Computed values

Compound & Space group & System & Theory & Remark & Result & lab value \\
\hline
Ba$_2$P & Fm$\bar{3}$m, cubic & - & DFT (LDA) & - & single-crystal elastic constant C44 4.79 GPa; Voigt-Reuss-Hill Poisson ratio ν$_{VRH}$ 0.383; polycrystalline longitudinal sound velocity 3.118 km/s; polycrystalline transverse sound velocity 1.357 km/s; elastic Debye temperature θ$_D$ 139.5 K & - \\
CdBi$_3$N & Pm$\bar{3}$m, cubic & - & HISS & - & computed energy band gap 0.00 eV & - \\
Y$_3$TaS$_7$ & Cmcm, orthorhombic & - & DD-PBE0 & - & computed minimum direct band gap 1.532 eV & - \\
CoPdSn4 & P4/mmm & - & MACE-MPA-0 (machine-learned potential) & - & atomic volume 21.8 Å^3/atom & - \\
In & Cmcm & - & rSCAN & - & computed energy band gap 0.00 eV & In (I4/mmm): band gap = 0 eV (a metal, no gap) \\
Sr$_2$Hf$_3$O$_8$ & C2/m, monoclinic & - & DFT-r2SCAN & - & E$_f$ -3.62 eV atom⁻¹ & - \\
MgScPt & Cmcm & -1.5% biaxial strain in the (001) plane & PET-OMat-S (machine-learned potential) & - & total energy per atom referenced to zero strain 4.568 meV/atom; average in-plane stress (σ$_{xx}$ + σ$_{yy}$)/2 (tensile > 0) -2.577 GPa & - \\
BaRh$_2$Mg$_3$ & P6/mmm, hexagonal & - & DFT-r2SCAN & - & electronic density of states near the Fermi level (within about 0.2 eV) 0.403 states/eV per atom & - \\
ordered In$_{0.2}$Ga$_{0.8}$Sb & I$\bar{4}$, tetragonal & - & PET-OMAD-S (machine-learned potential) & - & bulk modulus K 47 GPa & - \\
GaAsS4 & I-4, no. 82 & - & DFT-PBEsol & - & total (electronic + ionic) dielectric constant 9.8 & - \\
InAl2P3 & P3m1 & +1% biaxial strain in the (0001) plane & DFT-r2SCAN & - & ε$_⊥$ (normal to the (0001) plane) -0.515 % & - \\
MgCdPd$_3$Si & R3m, rhombohedral & +1.6% [1$\bar{1}$00] uniaxial strain & DFT (LDA) & - & electronic density of states near the Fermi level (within about 0.2 eV) 0.222 states/eV per atom & - \\
Sr$_2$MoH$_2$ & Fmmm, orthorhombic & - & PBEsol+DMFT & - & computed energy band gap 0.00 eV & - \\
Ba$_3$MgN$_2$O & P4/mmm, tetragonal & - & DFT-HSE06 & - & single-crystal elastic constant C13 46.69 GPa; single-crystal elastic constant C33 117.3 GPa; single-crystal elastic constant C44 18.69 GPa; Voigt-Reuss-Hill Poisson ratio ν$_{VRH}$ 0.314; polycrystalline longitudinal sound velocity 4.307 km/s; polycrystalline transverse sound velocity 2.243 km/s & - \\
ZnLaPt & P4/nmm, tetragonal & - & DFT-HSE06 & - & computed energy band gap 0.00 eV & - \\
Cs$_2$HgPbCl$_6$ & Fm$\bar{3}$m, cubic & - & PET-MAD-S 1.6 (machine-learned potential) & - & E$_f$ -1.62 eV atom⁻¹ & - \\
PdAu$_2$Zn$_2$ & R$\bar{3}$m, rhombohedral & - & MS0 & - & electronic density of states near the Fermi level (within about 0.2 eV) 0.205 states/eV per atom & - \\
CuAl$_3$P$_2$S$_2$ & P$\bar{4}$m2, tetragonal & - & DFT-HSE06 & - & E$_f$ -0.85 eV atom⁻¹ & - \\
Hf$_3$VCN$_2$ & I4mm, tetragonal & - & MACE-MPA-0 (machine-learned potential) & without LO-TO splitting & ω$_{max}$(Γ) 570 1/cm & - \\
ordered AlAs$_{0.5}$Sb$_{0.5}$ & P$\bar{4}$m2, tetragonal & -1% [110] uniaxial strain & MS2 & - & atomic volume 25.9 Å^3/atom & - \\
LaAgCuIn3 & P-6m2 & - & SCAN+rVV10 & - & electronic density of states near the Fermi level (within about 0.2 eV) 0.314 states/eV per atom & - \\
ordered In$_{0.5}$Al$_{1.5}$NP & Cm, monoclinic & - & DFT-r2SCAN & - & atomic volume 15.9 Å^3/atom & - \\
ordered Cd$_{0.8}$Hg$_{0.2}$Se$_{0.2}$Te$_{0.8}$ & I$\bar{4}$, tetragonal & uniaxially strained by +2.4% along [110], zero transverse strain & r2SCAN0+SOC & - & computed energy band gap 1.68 eV & - \\
beta′-Ni$_2$TiAl & - & - & DFT-HSE06 & without LO-TO splitting & ω$_{max}$(Γ) 325 1/cm & - \\
WC-type NbN & - & -3% (10$\bar{1}$0) biaxial strain & DFT-r2SCAN & doubtful & total EPC strength λ 0.094; electron mean free path at room temperature 27.98 nm & unstrained NbN (Fm-3m): electron–phonon coupling constant = 0.906 (by McMillan's formula) \\
W$_2$CrSi$_2$C$_5$ & P3m1, trigonal & lattice parameters set to W$_2$HfSi$_2$C$_5$ values & DFT-r2SCAN & - & net magnetic moment μ 0.20 μB/atom & - \\
Sc$_2$RuSn & P4/mmm, tetragonal & - & DFT-HSE06 & - & computed energy band gap 0.00 eV & - \\
BeMg$_3$Se$_4$ & R3m, rhombohedral & - & PET-OMat-S (machine-learned potential) & - & single-crystal elastic constant C44 14.37 GPa; Voigt-Reuss-Hill Poisson ratio ν$_{VRH}$ 0.338; polycrystalline longitudinal sound velocity 4.642 km/s; polycrystalline transverse sound velocity 2.295 km/s; elastic Debye temperature θ$_D$ 264.1 K & - \\
Al5N4As & Imm2 & - & DFT-PBEsol & - & lowest zone-center optical phonon frequency (negative if imaginary) 115.9 1/cm & - \\
ordered In$_{0.8}$Al$_{0.2}$P$_{0.2}$As$_{0.8}$ & Imm2, orthorhombic & - & PET-OMAD-S (machine-learned potential) & - & elastic Debye temperature θ$_D$ 258.4 K & - \\
Mg$_2$NiCu & Fm$\bar{3}$m, cubic & - & DFT-PBEsol & - & lowest zone-center optical phonon frequency (negative if imaginary) 115.7 1/cm; total EPC strength λ 0.230; electron mean free path at room temperature 16.60 nm & - \\
SiS$_2$ & P4$_2$/nmc, tetragonal & - & r2SCAN+D3(BJ) & - & lattice constant a 3.358 Å; c-axis lattice parameter 11.06 Å; volumetric mass density 2.456 g/cm³; mean nearest-neighbour (NN) spacing 2.147 Å; mean Si–neighbor distance (4 nearest neighbors) 2.147 Å & SiS2 (Ibam): density = 2020 kg/m³ (298 K) \\